Simulation summary

With PBEsol, we obtain for CrO (chromium oxide) [P42/mmc] (lattice parameters set to CuO values) a net moment of 1.51 μB per atom.
With MACE-MPA-0 (machine-learned potential), we obtain for NaAgMnTe2 (sodium silver manganese telluride) [Cm] (at 1 GPa) a volume of 27.5 Å³ per atom.
With r2SCAN, we obtain for SnNi2SeS2 [C2/m] a density of states within about 0.4 eV of the Fermi level of 0.505 states/eV per atom.
Calculations on C18H12N6NiS4 [P-1] with LDA yield a volume of 11.3 Å³ per atom. Experimentally, it has a volume of 12.44 Å³/atom (100 K, diffraction).